Simulation summary

| Crystal | Symmetry | Case | Method | Remark | Computed band gap [eV] | observed |
|---|---|---|---|---|---|---|
| rhombohedral GeTe | - | -2.4% (0001) biaxial strain | B3PW91 | - | 0.93 | unstrained GeTe (R3m): optical gap 0.5 eV |
| orthorhombic ordered Sn₀.₂₅Si₀.₇₅ | Fmm2, No. 42 | under biaxial strain of +1% in the (001) plane, other dimensions fixed | r2SCAN0 | - | 1.34 | - |
| trigonal LaAl₂Ge₂ | P3̄m1, No. 164 | -1% strain applied along the [0001] axis | AM05 | - | 0.00 | unstrained LaAl2Ge2 (P-3m1): band gap 0 eV (a metal, no gap) |
| monoclinic BaCd₂As₂ | C2/m, No. 12 | - | LDA | - | 0.21 | BaCd2As2 (P-3m1): band gap 0.73 eV (powder, photoluminescence) |
| zinc-blende SiGe | F-43m | -2.4% biaxial strain in the (001) plane | B3LYP | - | 1.51 | Si0.5Ge0.5 (alloy, amorphous): optical gap 1.43 eV (film, hydrogenated a-Si,Ge:H, about 50 at.% Ge, magnetron sputtered, Tauc plot) |
| trigonal Pt₃Ni₂ | P3̄m1, No. 164 | - | r2SCAN | - | 0.00 | - |
| cubic ReO₃ | - | -2% (111) biaxial strain | r2SCAN | - | 0.00 | unstrained ReO3 (Pm-3m): band gap 0 eV (metallic, no gap) |
| zinc-blende GaP | F-43m | - | GW (G₀W₀@LDA) | - | 2.23 | band gap 2.27 eV (zincblende, 300 K, indirect) |
| trigonal Al₂BP₃ | P3m1, No. 156 | - | HSE06 | - | 1.66 | - |
| B1 SrO | - | +0.75% (001) biaxial strain | PBEsol | - | 3.16 | unstrained SrO (Fm-3m): band gap 5.8 eV |
| orthorhombic NbB | Cmcm, No. 63 | in the unit cell of WB | PW91 | - | 0.00 | unstrained NbB (B_f, Cmcm): band gap 0 eV (a metal, no gap) |
| rhombohedral ordered ZnS₀.₅Te₀.₅ | R3m, No. 160 | -1.5% [0001] uniaxial strain, lateral dimensions fixed | HSE06@PBE | - | 1.18 | unstrained ZnS0.5Te0.5 (alloy): band gap 2.36 eV |
| alpha-quartz SiO₂ | - | +1.5% (0001) biaxial strain | GW (G₀W₀@PBE) | - | 8.76 | unstrained SiO2 (quartz, P3121): band gap 9.0 eV (approximate) |
| ZnTe | - | - | HSEsol | - | 2.15 | band gap 2.28 eV (298 K) |
| GaSb | - | +2% strain applied along the [001] axis | r2SCAN+rVV10 | - | 0.36 | unstrained GaSb (zincblende, F-43m): band gap 0.81 eV (4 K) |
| BN | Fmm2 | at 2 GPa | HSE06@PBE | - | 4.35 | BN (hexagonal, P63/mmc) at ambient pressure: band gap 6.4 eV (approximate) |
| γ-ZrH | P42/mmc | +2.25% shear strain between [001] and [100] | PBEsol | - | 0.00 | - |
| zinc-blende BP | F-43m | -3% biaxial strain in the (111) plane | PBE0 | - | 2.59 | unstrained BP (zinc blende, F-43m): band gap 2.0 eV |
| tetragonal BeZnS₂ | P4̄m2, No. 115 | -3.6% [001] uniaxial strain, lateral dimensions fixed | HSE06 | - | 4.01 | - |
| 3R-AgInO₂ | - | +1% (0001) biaxial strain | HSE06@PBE | - | 1.54 | unstrained AgInO2 (R-3m): band gap 2.0 eV |
| tetragonal KLiTe | P4/nmm, No. 129 | +2% strain applied along the [001] axis | GW (G₀W₀@PBE) | - | 3.85 | - |
| Cr | Im-3m | - | LDA | doubtful | 0.00 | band gap 0 eV (bcc, a metal, no gap) |
| TiSiC2 | P3m1 | +1% uniaxial strain along [1-100] | r2SCAN | doubtful: the k-points may have missed a band edge, or a crossing of bands | 1.26 | - |
| tetragonal Ba₂ZnN₂ | I4/mmm, No. 139 | - | HSE06@PBE | - | 1.24 | - |
| CaSr2Bi2 | P-3m1 | - | PBEsol | - | 0.15 | - |
| cassiterite (SnO₂) | - | - | GW (G₀W₀@PBE) | - | 2.41 | band gap 3.5 eV (rutile) |
| GaAs | - | external pressure of 3 GPa | r2SCAN | - | 1.24 | GaAs (sphalerite, F-43m) at ambient pressure: band gap 1.42 eV (298 K) |
| tetragonal ordered Ge₀.₇₅Si₀.₂₅ | P4̄m2, No. 115 | +4.5% strain applied along the [001] axis | HSE06 | - | 0.63 | - |
| trigonal B₂NP | P3m1, No. 156 | - | HSE06@PBE | - | 1.06 | - |
| hexagonal KAs₄O₆I | P6/mmm, No. 191 | - | PBEsol+SOC | - | 2.29 | - |
| tetragonal RbAgCl₂ | P4/mmm, No. 123 | - | PBE0@PBE | - | 3.71 | - |
| LiI | Fm-3m | - | HSE06@PBE | - | 5.25 | band gap 6.1 eV (NaCl structure) |